Simulation summary

Within HSE06, Hf₆Ni₅Sb₈ (space group I4̄, no. 82) is found to have a computed least direct gap of 0.63 eV and a computed band gap with spin-orbit coupling of 0.22 eV.
Experiment gives ZrTiO4 (alloy, Pbcn) a band gap of 3.65 eV (diffuse reflectance at room temperature). zirconium titanate (ZrTiO₄) (space group Pc, no. 7) was studied in HSE06, where its computed least direct gap equals 4.66 eV.
CuAuB₂Se₄ (space group I4̄, no. 82) was studied in HSE06, where its computed least direct gap equals 2.47 eV.
As measured, PbF2 (Fm-3m) has a band gap of 5.0 eV (CaF2 type, approximate). β-lead(II) fluoride was studied in HSE06, where its computed least direct gap equals 5.85 eV.
Sn₄GePI (space group I4̄, no. 82) was studied in r²SCANh, where its computed least direct gap equals 0.22 eV, its density equals 5.42 g/cm³ and its energy above competing phases equals 107 meV/atom.
Within r²SCAN+rVV10, In₃GaS₄ (space group Pm, no. 6) is found to have a computed least direct gap of 2.13 eV.
Within r²SCAN+D4, Te3SeO8 (space group P-1) is found to have a computed least direct gap of 3.26 eV.
Hg₃GeTe₅ (space group C222₁, no. 20) was studied in HSE06, where its computed least direct gap equals 0.89 eV.
Within HSE06, LiBaYCd₃Sb₄ (space group P2₁/m, no. 11) is found to have a computed least direct gap of 0.52 eV.
Within r²SCAN, Fe₃Ge₄Sb₃ (space group Im3̄m, no. 229) is found to have a computed least direct gap of 0.50 eV.
Experiment gives MoO3 (Pnma) a band gap of 2.9 eV (direct). Experiment gives MoO3 (orthorhombic alpha-MoO3, Pnma) a smallest direct gap of 3.2 eV (nanostructure, diffuse reflectance spectroscopy). Within r²SCAN+U, molybdenum(VI) oxide (MoO₃) (space group P2₁, no. 4) is found to have a computed least direct gap of 2.20 eV and a computed band gap with spin-orbit coupling of 2.20 eV.
Within HSE06, AgCd₂AsI₂ (space group I4̄m2, no. 119) is found to have a computed least direct gap of 1.67 eV and a computed band gap with spin-orbit coupling of 1.54 eV.